{"compound": "lanthanum aluminum carbide LaAl3C3", "space_group": "P63/mmc", "system": "pressurized to 6 GPa", "method": "PET-OMat-S (machine-learned potential)", "volume [Å³ per atom]": 13.1}
{"compound": "GdYTe2", "space_group": "P-6m2", "system": "+1.2% biaxial strain in the (11-20) plane", "method": "SevenNet-l3i5 (machine-learned potential)", "volume [Å³ per atom]": 30.5}
{"compound": "Nd2NiO4", "space_group": "I4/mmm", "method": "SevenNet-0 (machine-learned potential)", "volume [Å³ per atom]": 13.8, "measured": "volume 12.96 Å³/atom (diffraction)"}
{"compound": "magnesium tin oxide MgSnO3", "space_group": "R32", "system": "uniaxial strain ∥ [11-20]: +1.2%", "method": "rigid-ion Morse (force field)", "volume [Å³ per atom]": 11.4}
{"compound": "AuYSeTe", "space_group": "P3m1", "system": "pressurized to 2 GPa", "method": "PBEsol", "volume [Å³ per atom]": 27.9}
{"compound": "platinum palladium nickel silicide PtPd2NiSi4", "space_group": "Pm", "system": "(001) biaxial strain, ε = -0.75%", "method": "PBEsol", "volume [Å³ per atom]": 13.9}
{"compound": "Sn5S4Se", "space_group": "C2/m", "method": "PBE", "volume [Å³ per atom]": 25.6}
{"compound": "hafnium cobalt germanide HfCo6Ge6", "space_group": "P6/mmm", "method": "PET-OMat-S (machine-learned potential)", "volume [Å³ per atom]": 13.2}
{"compound": "S", "space_group": "P3221", "system": "at 4.5 GPa", "method": "PET-OMat-S (machine-learned potential)", "remark": "doubtful: it relaxed to a cell whose proportions differ from the given one's by over 8%", "volume [Å³ per atom]": 20.6, "measured": "S (Fddd) at ambient pressure: volume 25.32 Å³/atom (diffraction)"}
{"compound": "cesium rubidium yttrium fluoride Cs2RbYF6", "space_group": "Fm-3m", "method": "SevenNet-0 (machine-learned potential)", "volume [Å³ per atom]": 23.7, "measured": "volume 22.29 Å³/atom (diffraction)"}
{"compound": "In2AsAlN4", "space_group": "I-42m", "method": "PET-MAD-S 1.6 (machine-learned potential)", "volume [Å³ per atom]": 14.0}
{"compound": "Mo", "space_group": "Fm-3m", "method": "PET-MAD-S 1.6 (machine-learned potential)", "volume [Å³ per atom]": 16.0, "measured": "Mo (Im-3m): volume 15.57 Å³/atom (diffraction)"}
{"compound": "titanium palladium germanide TiPdGe", "space_group": "P-62m", "method": "PBEsol", "volume [Å³ per atom]": 15.2, "measured": "volume 15.52 Å³/atom (293 K, diffraction)"}
{"compound": "AlB5N6", "space_group": "P-6m2", "method": "rVV10", "volume [Å³ per atom]": 10.1}
{"compound": "cadmium gold aluminum oxide CdAuAlO4", "space_group": "R3m", "method": "PBE", "volume [Å³ per atom]": 13.0}
{"compound": "hafnium zirconium tantalum nitride HfZrTaN3", "space_group": "P21/m", "method": "PET-OMat-S (machine-learned potential)", "volume [Å³ per atom]": 11.5}
{"compound": "Cd4Hg2STe5", "space_group": "P3m1", "system": "uniaxial strain ∥ [0001]: -1%", "method": "LDA", "volume [Å³ per atom]": 31.9}
{"compound": "B1 TiC", "method": "PBE", "volume [Å³ per atom]": 10.2, "measured": "volume 10.13 Å³/atom (diffraction)"}
{"compound": "scandium gallium aluminum nitride ScGaAl6N8", "space_group": "C2/m", "method": "PBEsol", "volume [Å³ per atom]": 8.9}
{"compound": "AlB7P8", "space_group": "P-6m2", "system": "pressurized to 3 GPa", "method": "GFN1-xTB (tight binding)", "volume [Å³ per atom]": 15.4}
{"compound": "Cd4MgSe2Te3", "space_group": "Imm2", "method": "PET-OMAD-S (machine-learned potential)", "volume [Å³ per atom]": 31.5}
{"compound": "In3Al2As2Sb3", "space_group": "Imm2", "system": "(001) biaxial strain, ε = -2.25%", "method": "MACE-MPA-0 (machine-learned potential)", "volume [Å³ per atom]": 30.1}
{"compound": "FePb2TaO6", "space_group": "Fm-3m", "method": "SevenNet-l3i5 (machine-learned potential)", "remark": "not the ground state", "volume [Å³ per atom]": 13.2}
{"compound": "hafnium zirconium titanium oxide HfZrTi2O8", "space_group": "C2/m", "method": "SevenNet-0+D3(BJ) (machine-learned potential)", "volume [Å³ per atom]": 11.7}
{"compound": "intermetallic Ba3SrBi2", "space_group": "Immm", "system": "(010) biaxial strain, ε = -1.5%", "method": "PBE", "volume [Å³ per atom]": 44.2}
{"compound": "alumotantite (AlTaO4)", "system": "(010) biaxial strain, ε = +1.6%", "method": "r²SCAN", "volume [Å³ per atom]": 10.2, "measured": "unstrained AlTaO4 (Pbcn): volume 10.06 Å³/atom (diffraction)"}
{"compound": "NaCl-type ScAs", "method": "PBE", "volume [Å³ per atom]": 20.6, "measured": "volume 20.39 Å³/atom (diffraction)"}
{"compound": "Sn3SiGe4", "space_group": "P3m1", "system": "(11-20) biaxial strain, ε = -2.4%", "method": "PBEsol", "volume [Å³ per atom]": 25.8}
{"compound": "intermetallic RuFe6", "space_group": "C2/m", "system": "uniaxial strain ∥ [010]: -1.5%", "method": "PBEsol", "volume [Å³ per atom]": 11.4}
{"compound": "hexagonal close-packed Pd", "method": "PBEsol", "volume [Å³ per atom]": 14.7, "measured": "Pd (Fm-3m): volume 14.71 Å³/atom (diffraction)"}
{"compound": "GeScBiTe4", "space_group": "Cccm", "method": "PET-OMat-S (machine-learned potential)", "volume [Å³ per atom]": 32.0}
{"compound": "hafnium nickel germanide HfNiGe", "space_group": "F-43m", "system": "(001) biaxial strain, ε = -1%", "method": "PBE", "volume [Å³ per atom]": 16.6}